With rev-vdW-DF2, we obtain for ordered ZrSi0.75Ge0.25 in P2/m, #10 (on the lattice of Ti4Si3Ge) a density of electronic states g(E) within roughly 0.2 eV on either side of the Fermi level of 0.309 states/eV per atom.
Calculations on omega-Ti with DFT-PBEsol (remark: without LO-TO splitting) yield a maximum zone-center phonon frequency (no LO-TO splitting) of 224 cm^-1.
With DFT-PBE, we obtain for Au3Ag2Cl4Br in R3m, #160 a theoretical density of 6.084 g/cc, an average distance from each atom to its closest neighbor of 2.572 Å, a lattice parameter along the a axis of 4.270 Å, a c of 53.32 Å and an avg. NN distance at the Au site (4 neighbors) of 2.711 Å.
With rev-vdW-DF2, we obtain for SiC in P-6m2, #187 a density of electronic states g(E) within roughly 0.2 eV on either side of the Fermi level of 0.288 states/eV per atom, a mean magnitude of the group velocity on the Fermi surface of 10.65 10⁵ m/s and a ΔE relative to P63mc of 1320 meV per atom.
When NaMgSb (P4/nmm) is measured, the volume is 27.57 Å³/atom (diffraction). Calculations on NaMgSb in P4/nmm with AM05 yield a volume of 27.4 Å3/atom.
With rev-vdW-DF2, we obtain for ScBN2 in C2/m, #12 a formation energy from the elements of -1.26 eV/atom.
Calculations on ZrHf2Se3Te3 in P3m1, #156 (-0.5% biaxial strain in the (0001) plane) with LDA+SOC yield a density of electronic states g(E) within roughly 0.2 eV on either side of the Fermi level of 0.276 states/eV per atom.
With DFT (LDA), we obtain for Sc2InGaO6 in R3 (-2.25% biaxial strain in the (0001) plane, other dimensions held) a calculated band-gap energy of 4.05 eV.
With DFT (LDA), we obtain for Sn2CuAg in P4mm, #99 a density of electronic states g(E) within roughly 0.2 eV on either side of the Fermi level of 0.449 states/eV per atom and a mean magnitude of the group velocity on the Fermi surface of 8.670 10⁵ m/s.
With MACE-MPA-0 (machine-learned potential), we obtain for ScYSi2O7 in C2/c, #15 (C2 order with 33% unlike pairs) a Hill-averaged shear modulus GH of 61.05 GPa, an E_VRH of 160.7 GPa, a highest zone-center phonon frequency of the computed cell of 1059 cm^-1, an E_rel (reference: C2 ordering, 100% unlike pairs) of 19.67 meV per atom, a Poisson's ratio νH in the Hill approximation of 0.316 and a longitudinal acoustic velocity (polycrystalline average) of 7.944 km s⁻¹.
With DFT-r2SCAN, we obtain for Hf2CoNaF11 in C2/m, #12 a largest local spin magnetic moment μ_spin of 2.800 μB.
Measurements on SrS (Fm-3m) find a volume of 27.14 Å³/atom (diffraction). With DFT-PBE, we obtain for B1 SrS a volume of 27.7 Å3/atom.